crystal & space group & system & expt. & method & remark & result \\
\hline
tetragonal scandium rhodium silicide (ScRh$_{2}$Si$_{2}$) & I4/mmm, no. 139 & platinum at the rhodium position (PtRh), substitution level 1/10 & - & AM05 & - & electronic density of states near the Fermi level (within about 0.4 eV) 0.451 states/eV per atom \\
tetragonal Ba4 Br1 Sb1 Te2 & I4/mmm, no. 139 & (100) facet, film thickness 10.3 Å & - & HISS & - & ionisation energy 3.6 eV \\
CoPt2 & I41/amd & (001) surface, 22.9 Å film & - & MACE-MPA-0 (machine-learned potential) & - & surface energy σ 2.4 J m-2 \\
monoclinic cadmium arsenide (CdAs$_{4}$) & P2$_{1}$/c, no. 14 & germanium at the arsenic position (GeAs) (4-fold site), substitution level 1/24 & - & r2SCAN & - & length of lattice vector a 5.491 Å; lattice parameter b 5.560 Å; unit cell dimension c 8.101 Å; average bond length at the dopant site (4 nearest neighbors) 2.596 Å; volume change per atom -0.059 % \\
RbAgO2 & Cmcm & Cl substituting for O, 1 in 16 & - & r2SCAN & - & calculated largest energy gap near the Fermi level 0.531 eV; calculated HOMO-LUMO gap 0.531 eV \\
tetragonal magnesium orthotitanate & - & bismuth at the titanium position (BiTi), substitution level 1/4 & - & LDA & doubtful & net spin magnetisation per cell 0.044 Bohr magnetons; largest local spin magnetic moment μ$_{spin}$ 0.007 Bohr magnetons \\
orthorhombic Fe$_{4}$Co$_{2}$Pt$_{5}$Ni$_{5}$ intermetallic & Amm2, no. 38 & neutral nickel-on-cobalt antisite defect (NiCo) (next to 4 Fe and 8 Ni), supercell of 32 atoms & - & r2SCAN & - & electronic density of states near the Fermi level (within about 0.4 eV) 0.594 states/eV per atom; spin polarisation of the electronic states near the Fermi level -47.45 %; net spin magnetisation per cell 43.03 Bohr magnetons; largest local spin magnetic moment μ$_{spin}$ 3.367 Bohr magnetons \\
tetragonal magnesium chromite & I4$_{1}$/amd, no. 141 & platinum at the chromium position (PtCr), substitution level 1/8 & MgCr2O4 (Fd-3m): optical gap = 1.95 eV (nanostructure, diffuse reflectance) & optB88-vdW & doubtful: the moment doesn't fit the electron count, so bands are partly filled on this k-mesh & calculated largest energy gap near the Fermi level 0.353 eV; calculated HOMO-LUMO gap 0.000 eV \\
tetragonal ordered Cd$_{0.8}$Zn$_{0.2}$S & I$\bar{4}$, no. 82 & nitrogen at the sulfur position (NS) (next to 4 Cd), x_N = 20% & - & r2SCAN & - & length of lattice vector a 8.834 Å; unit cell dimension c 5.667 Å; average bond length at the dopant site (4 nearest neighbors) 2.173 Å; volume change per atom -8.553 % \\
hexagonal Al1 C2 Nb4 Si1 & P$\bar{6}$m2, no. 187 & indium at the silicon position (InSi), substitution level 1/4 & - & PBEsol & - & substitutional energy 1.3 eV \\
Hf3Zr2S4Se6 & Cm & sheet, 2 layers & - & LDA & - & calculated smallest direct gap 0.460 eV \\
rhombohedral TaNb$_{2}$Co$_{9}$ intermetallic & R$\bar{3}$m, no. 166 & (0001) facet, film thickness 12.3 Å & - & HSE06 & - & magnetic moment 0.7 μ_B/atom \\
orthorhombic CuAuSn$_{8}$ intermetallic & C222, no. 21 & - & - & BEEF-vdW & doubtful: it includes the strain energy of another functional's geometry & mixing energy relative to AuSn$_{4}$ and CuSn$_{4}$ in the Ccce structure 1.578 meV per atom \\
tetragonal niobium tungsten molybdenum silicide (NbWMo$_{2}$Si$_{8}$) & I4/mmm, no. 139 & neutral niobium-on-molybdenum antisite defect (NbMo), relative to the pure elements, supercell of 24 atoms & - & PET-OMat-S (machine-learned potential) & - & E$_{form}$ 0.2 eV \\
Sn3GeSi2 & Cm & - & - & PET-OMat-S (machine-learned potential) & - & mean atomic volume 28 Å³/atom \\
cubic ZrRhCuIn intermetallic & F$\bar{4}$3m, no. 216 & - & - & r2SCAN+D3(BJ) & - & calculated E$_{g}$ 0.0 eV \\